{"compound": "CrMoC2", "space_group": "P4/mmm", "method": "PET-OMat-S (machine-learned potential)", "ΔEf [eV per atom]": 0.13}
{"compound": "KNO3", "space_group": "R3m", "observed": "a = 5.433, c = 8.825 Å (single crystal, 123 K, single-crystal X-ray diffraction); KNO3 (orthorhombic, Pnma): density 2.109 g/cm³ (289 K)", "method": "PBE", "unit-cell edge length a [angstrom]": 5.522, "c-axis lattice parameter [angstrom]": 9.427, "volumetric mass density [g cm⁻³]": 2.023, "mean distance to the closest neighbouring atom [angstrom]": 1.587}
{"compound": "NiAl2", "space_group": "P-3m1", "system": "+1.5% equibiaxial strain in (0001)", "method": "r2SCAN", "mean atomic volume [Å^3/atom]": 13.7}
{"compound": "Hg3Ag3P2", "space_group": "Pmmm", "method": "SevenNet-0 (machine-learned potential)", "ΔEf [eV per atom]": 0.24}
{"compound": "SrAl2Si2", "space_group": "P-3m1", "system": "+1% uniaxial strain parallel to [0001]", "method": "PBE", "electronic DOS in a window of about ±0.2 eV centered on the Fermi energy [states/eV per atom]": 0.124, "strain energy Es [meV per atom]": 0.587, "longitudinal stress in uniaxial tension (+) or compression (−) [GPa]": 0.906}
{"compound": "Al5Co2MnPtNi", "space_group": "Pm", "system": "fixed Fe5Co2MnPtNi cell", "method": "PBEsol", "remark": "doubtful", "electronic DOS in a window of about ±0.2 eV centered on the Fermi energy [states/eV per atom]": 0.391}
{"compound": "Ti3Ta2NbC6", "space_group": "P3m1", "system": "+2.4% biaxial strain in the (0001) plane, other dimensions held", "method": "PBE", "calculated energy band gap [eV]": 0.00}
{"compound": "Cd3Hg3Se2Te4", "space_group": "P3m1", "method": "PET-MAD-S 1.6 (machine-learned potential)", "Voigt–Reuss–Hill shear modulus [GPa]": 12.96, "E_Hill [GPa]": 35.14, "elastic stiffness c11 [GPa]": 61.89, "elastic stiffness c12 [GPa]": 31.59, "elastic stiffness c13 [GPa]": 27.86, "elastic stiffness c33 [GPa]": 68.49}
{"compound": "Ga2InBAs4", "space_group": "Pm", "method": "r2SCAN", "mean atomic volume [Å^3/atom]": 21.7}
{"compound": "SnGeSi4", "space_group": "P3m1", "method": "r2SCAN", "bulk modulus [GPa]": 79}
{"compound": "In3GaN4", "space_group": "Pm", "method": "GFN1-xTB (tight binding)", "bulk modulus [GPa]": 82}
{"compound": "ZrTiGe2Si2", "space_group": "P2", "system": "-1% biaxial strain in the (001) plane", "method": "r2SCAN", "longest Zr–neighbour distance in the first coordination sphere [angstrom]": 3.354, "lattice strain perpendicular to the (001) planes [%]": 0.394}
{"compound": "GeSiO4", "space_group": "Cmmm", "system": "+3% [100] uniaxial strain, lateral dimensions fixed", "method": "rigid-ion Morse (force field)", "strain energy Es [meV per atom]": 10.42, "longitudinal stress in uniaxial tension (+) or compression (−) [GPa]": 11.90}
{"compound": "LaAlH6", "space_group": "R-3m", "system": "+0.5% equibiaxial strain in (0001)", "method": "PBEsol", "remark": "without LO-TO splitting", "top zone-centre optical mode [cm⁻¹]": 1614}
{"compound": "In", "space_group": "Pm-3m", "system": "at a pressure of 1 GPa", "method": "vdW-DF2", "electronic DOS in a window of about ±0.4 eV centered on the Fermi energy [states/eV per atom]": 0.691}
{"compound": "high-temperature clinoenstatite (MgSiO3)", "space_group": "C2/c", "observed": "MgSiO3 (enstatite, Pbca): band gap 8.8 eV (300 K, normal-incidence specular reflectance)", "method": "PBEsol0", "calculated minimum direct energy gap [eV]": 7.067}
{"compound": "In7As6Sb", "space_group": "R3m", "method": "PET-OMAD-S (machine-learned potential)", "ΔEf [eV per atom]": -0.17}
{"compound": "Ba3Si6N4O9", "space_group": "P3", "system": "-1.5% equibiaxial strain in (0001)", "method": "PBEsol", "remark": "doubtful", "hole effective mass (harmonic mean over directions) [m₀]": 6.268}
{"compound": "Ni2GeSi", "space_group": "P2_1/m", "system": "at a pressure of 2.5 GPa", "method": "PBEsol", "longest Si–neighbour distance in the first coordination sphere [angstrom]": 2.376, "ΔV/V [%]": -1.450}
{"compound": "SnSiO4", "space_group": "Cmmm", "system": "under biaxial strain of -3% in the (001) plane, other dimensions fixed", "method": "PBEsol", "mean distance to the closest neighbouring atom [angstrom]": 1.802, "shortest O–neighbor distance in the first coordination shell [angstrom]": 1.706, "longest O–neighbour distance in the first coordination sphere [angstrom]": 2.225}
{"compound": "MgZn3O4", "space_group": "Pmm2", "system": "at 20 GPa", "method": "PBEsol", "total (electronic + ionic) dielectric constant": 7.2}
{"compound": "Nowotny–Juza LiZnN", "method": "LDA", "ν (Hill average)": 0.208, "polycrystalline P-wave velocity [km s⁻¹]": 7.280, "vt (polycrystal) [km s⁻¹]": 4.420, "Debye temperature from elastic constants [K]": 694.2}
{"compound": "AuAg12In3", "space_group": "Pmmm", "method": "PET-OMAD-S (machine-learned potential)", "Voigt–Reuss–Hill shear modulus [GPa]": 29.11, "E_Hill [GPa]": 79.84, "ν (Hill average)": 0.371, "polycrystalline P-wave velocity [km s⁻¹]": 3.607, "vt (polycrystal) [km s⁻¹]": 1.633, "Debye temperature from elastic constants [K]": 211.3}
{"compound": "mullite-type Bi2Al4O9", "system": "+2% equibiaxial strain in (001)", "observed": "unstrained Bi2Al4O9 (Pbam): volume 11.90 Å³/atom (diffraction)", "method": "PBE", "mean atomic volume [Å^3/atom]": 12.8}